Calculated properties

crystal & symmetry & case & functional & remark & result & experimental value \\
\hline
Mg5Hg3S4Se4 & R3m & +3% biaxial strain in the (0001) plane & DFT-PBE & - & ε$_{zz}$ (z normal to the (0001) plane) -2.295 % & - \\
Al1 Ga3 P4 & Amm2, #38 & under biaxial strain of -1% in the (001) plane & DFT-PBE & - & m$_e$* 0.32 m_e & - \\
rock-salt SrS & Fm-3m & - & DFT (LDA) & without LO-TO splitting & highest-frequency Γ mode without LO–TO splitting 194 cm-1 & zone-centre TO phonon 194 cm⁻¹ (NaCl type) \\
Cd6 Hg1 Se1 Te6 & Cm, #8 & - & DFT-r2SCAN & - & formation energy -0.53 eV atom⁻¹ & - \\
Au1 In1 O1 & P4/mmm, #123 & - & DFT-PBEsol & - & formation energy 0.01 eV atom⁻¹ & - \\
Ga4P3As & P-4m2 & - & GFN1-xTB (tight binding) & - & volume per atom 22.9 Å³ per atom & - \\
Mo1 Ti1 & Cmmm, #65 & uniaxially strained by -2.4% along [010] & EAM (force field) & doubtful: it relaxed to a cell whose proportions differ from the given one's by over 8% & volume per atom 16.3 Å³ per atom & - \\
Sb4 Se1 Te5 & C2/m, #12 & - & PBE+D3(BJ) & without LO-TO splitting & highest-frequency Γ mode without LO–TO splitting 174 cm-1 & - \\
IrCoGeSi & P21 & - & DFT-r2SCAN & doubtful: the average over energy may be far from the value at the Fermi level itself, and can even change the other way & mean density of states in a window of roughly ±0.2 eV centred on E$_F$ 0.311 states/eV per atom & - \\
As1 Bi2 Sb3 Se4 Te5 & - & 2D sheet, uniaxial strain ε$_{xx}$ = -1.2%, x ∥ shortest lattice vector & CHGNet 0.3.0 (machine-learned potential) & - & E$_{strained}$ − E$_{unstrained}$ 0.660 meV/atom; in-plane uniaxial stress (+ tensile, − compressive) -0.071 N/m & - \\
O4 Sn3 Zn1 & - & 2D sheet, in the unit cell of CdSn$_3$O$_4$ & DFT-r2SCAN & doubtful & ionization potential (IP) 5.43 eV & - \\
fct iron platinum & - & under biaxial strain of -0.8% in the (001) plane & MEAM (force field) & - & softest optical mode frequency at q = 0 (negative if unstable) 169.7 cm-1 & - \\
ZrGe2O6 & C222 & on the lattice of TiGe2O6 & HSEsol & - & calculated band-gap energy 5.87 eV & - \\
Bi1 Mg2 & I4/mmm, #139 & - & SevenNet-l3i5 (machine-learned potential) & - & formation energy -0.03 eV atom⁻¹ & - \\
Al1 Ga1 In4 N6 & P3m1, #156 & - & DFT-PBEsol & - & a 3.400 angstrom; unit-cell parameter c 16.70 angstrom; density 6.358 g/cc; average nearest-neighbor distance 2.031 angstrom & - \\
trigonal selenium & P3$_2$21, #154 & under biaxial strain of +2% in the (11$\bar{2}$0) plane & DFT (LDA) & - & calculated band-gap energy 0.23 eV & unstrained Se (hexagonal selenium, P3121): band gap 1.8 eV (quoted experimental value) \\